Compound & Space group & System & Theory & Computed band gap [eV] & lab value \\
\hline
ordered Al$_{1.5}$Ga$_{0.5}$O$_{3}$ & Pc & +1% uniaxial strain along [010] & GGA-PBEsol & 4.3 & Al1.5Ga0.5O3 (alloy, R-3c): band gap = 7.88 eV (film, XPS energy-loss onset) \\
Ge$_{6}$SiC & R3m & - & HISS & 0.0 & - \\
ScMoN$_{3}$ & Ama2 & +1.5% biaxial strain in the (100) plane & LDA & 0.7 & - \\
InGa$_{5}$Sb$_{6}$ & P31m & - & HSE & 0.5 & - \\